DFT results

orthorhombic platinum(II) iodide [Pnma, #62] was studied in r2SCAN+D4, where its minimum VB1–VB2 splitting over states near the VBM equals 0.00 eV, its m_h* along the lightest direction equals 0.75 m_0, its hole effective mass in the heaviest direction equals 2.26 m_0, its energy separation to the next band at the valence band maximum equals 0.00 eV and its limited electron density-of-states effective mass equals 3.03 m_0. Within r2SCAN+D4, 2H-tungsten ditelluride is found to have a minimum VB1–VB2 splitting over states near the VBM of 0.06 eV, a m_h* along the lightest direction of 0.53 m_0, a hole effective mass in the heaviest direction of 1.26 m_0, an energy separation to the next band at the valence band maximum of 0.22 eV and an avg. intralayer electron eff. mass of 0.44 m_0. Bi4HgS2I2 [C2/m] was studied in r2SCAN+D4, where its minimum VB1–VB2 splitting over states near the VBM equals 0.00 eV, its m_h* along the lightest direction equals 0.26 m_0, its hole effective mass in the heaviest direction equals 11.85 m_0, its energy separation to the next band at the valence band maximum equals 0.01 eV and its maximum electron or hole effective mass over all directions equals 11.85 m_0. Within r2SCAN+D4, orthorhombic GaTeCl [Pnnm, #58] is found to have a minimum VB1–VB2 splitting over states near the VBM of 0.00 eV, a m_h* along the lightest direction of 0.21 m_0, a hole effective mass in the heaviest direction of 3.02 m_0, an energy separation to the next band at the valence band maximum of 0.15 eV and a mean in-plane effective mass of holes m_h* of 0.33 m_0. Within r2SCAN+D4, rhombohedral tungsten disulfide is found to have a minimum VB1–VB2 splitting over states near the VBM of 2.29 eV, a m_h* along the lightest direction of 0.66 m_0, a hole effective mass in the heaviest direction of 0.74 m_0, an energy separation to the next band at the valence band maximum of 2.43 eV and an avg. intralayer electron eff. mass of 0.56 m_0. As measured, WS2 (single layer, P63/mmc) has a hole mass of 0.4 m_e (monolayer, film, 110 K, ARPES). cubic lithium iron(III) oxide [Fd-3m, #227] was studied in r2SCAN+U, where its minimum VB1–VB2 splitting over states near the VBM equals 0.00 eV, its m_h* along the lightest direction equals 2.92 m_0, its hole effective mass in the heaviest direction equals 2.92 m_0, its energy separation to the next band at the valence band maximum equals 0.00 eV, its absolute CBM offset between spin channels equals 3.77 eV and its depth of the highest opposite-spin valence state below the valence band maximum equals 0.63 eV. Hg2AsI [Pmma] was studied in r2SCAN+D4, where its minimum VB1–VB2 splitting over states near the VBM equals 0.00 eV, its m_h* along the lightest direction equals 0.23 m_0, its hole effective mass in the heaviest direction equals 15.97 m_0, its energy separation to the next band at the valence band maximum equals 0.04 eV, its heavier-carrier mean m* equals 0.59 m_0 and its e–h directional contrast equals 3.0. ZrGeTe4 [Cmc21] was studied in r2SCAN+D4, where its minimum VB1–VB2 splitting over states near the VBM equals 0.14 eV, its m_h* along the lightest direction equals 0.32 m_0, its hole effective mass in the heaviest direction equals 0.86 m_0, its energy separation to the next band at the valence band maximum equals 0.24 eV, its heavier-carrier mean m* equals 0.51 m_0 and its e–h directional contrast equals 3.6. rhombohedral Tl2NiMnO6 [R-3, #148] was studied in r2SCAN+U, where its minimum VB1–VB2 splitting over states near the VBM equals 0.00 eV, its m_h* along the lightest direction equals 1.36 m_0, its hole effective mass in the heaviest direction equals 1.43 m_0 and its energy separation to the next band at the valence band maximum equals 0.31 eV. Ge2TeI2 [P-3m1] was studied in r2SCAN+D4, where its minimum VB1–VB2 splitting over states near the VBM equals 1.01 eV, its m_h* along the lightest direction equals 0.33 m_0, its hole effective mass in the heaviest direction equals 1.10 m_0, its energy separation to the next band at the valence band maximum equals 1.33 eV, its mean in-plane effective mass of holes m_h* equals 0.33 m_0 and its absolute CBM offset between spin channels equals 0.00 eV.